Zn2SnSiBi4 [I-4]; WC; formation energy per atom 0.3 eV per atom
CdSnCu2O4 (cadmium tin copper oxide) [Pmm2]; DFT (r2SCAN); formation energy per atom -0.9 eV per atom
U2NBiS2 [P-4m2]; rVV10; formation energy per atom -0.8 eV per atom
Y4BiSb3 (yttrium bismuth antimonide) [Cmmm]; DFT-LDA (remark: doubtful: it includes the strain energy of another functional's geometry); formation energy per atom -1.2 eV per atom
Cs2YScSe4 [P-3m1]; DFT-LDA (remark: doubtful: it includes the strain energy of another functional's geometry); formation energy per atom -1.7 eV per atom
Ba2AgB2S6 [C2/m]; MACE-MPA-0 (machine-learned potential); formation energy per atom -1.0 eV per atom
MgZnSe2 (magnesium zinc selenide) [R3m]; r2SCAN+D4 (remark: doubtful: it includes the strain energy of another functional's geometry); formation energy per atom -1.1 eV per atom
GaCr4Te4Se4 [F-43m]; DFT-LDA (remark: doubtful: it includes the strain energy of another functional's geometry); formation energy per atom -0.4 eV per atom
ZrTaCN [R-3m]; DFT-LDA (remark: doubtful: it includes the strain energy of another functional's geometry); formation energy per atom -1.3 eV per atom
MoGaOF2 [P4/mmm]; RPA@r2SCAN; formation energy per atom -1.4 eV per atom
YSc2GaN4 [Cm]; SOGGA11; formation energy per atom -1.2 eV per atom
MoPt2-type VPt2 [Immm]; optB88-vdW (remark: doubtful: it includes the strain energy of another functional's geometry); formation energy per atom -0.5 eV per atom; vs experiment: formation enthalpy = -111.6 kJ/mol (direct synthesis calorimetry at 1473 K)
MoFeCoGe (molybdenum iron cobalt germanide) [F-43m]; DFT (r2SCAN); formation energy per atom 0.1 eV per atom
Fe6GaGe (iron gallium germanide) [P4/mmm]; WC; formation energy per atom -0.1 eV per atom
Fe-Zn compound Fe3Zn [Immm]; DFT-LDA (remark: doubtful: it includes the strain energy of another functional's geometry); formation energy per atom 0.1 eV per atom
Co-Pt-Ni compound CoPt6Ni5 [Cmmm]; DFT (PBEsol); formation energy per atom -0.1 eV per atom